## NaK2Sb (P6_3mc, no. 186)
DFT (r2SCAN) results
volume: 38.9 Å³ per atom

## NiZnInBi (P3m1)
MACE-MPA-0 (machine-learned potential) results
volume: 20.9 Å³ per atom

## HfZrS4 (C2/m)
PBE+D3(BJ) results
volume: 21.6 Å³ per atom

## chalcopyrite GaCuSe2
vdW-DF-C09 results
volume: 22.3 Å³ per atom
experimental value: volume 21.76 Å³/atom (293 K, diffraction)

## Cd4MgSe5 (Cm, no. 8)
DFT-PBE results
volume: 29.2 Å³ per atom

## FeSe (P63/mmc)
MACE-MPA-0 (machine-learned potential) results
volume: 16.0 Å³ per atom
experimental value: volume 17.02 Å³/atom (diffraction)

## TiNbSr2O6 (P4/mmm, no. 123)
DFT-PBEsol results
volume: 12.4 Å³ per atom

## GePb3C3Sn (Pmm2, no. 25)
DFT (r2SCAN) results
volume: 20.7 Å³ per atom

## VTlO3 (R-3, no. 148)
PBEsol+U results
volume: 22.5 Å³ per atom

## 2H-SiC (P6_3mc, no. 186)
DFT-PBE results
volume: 10.5 Å³ per atom
experimental value: volume 10.34 Å³/atom (diffraction)

## Sn4Cu3Au (P-3m1, no. 164)
DFT-PBEsol results
volume: 19.3 Å³ per atom

## In4Au (Ccce, no. 68)
DFT-PBEsol results
volume: 24.1 Å³ per atom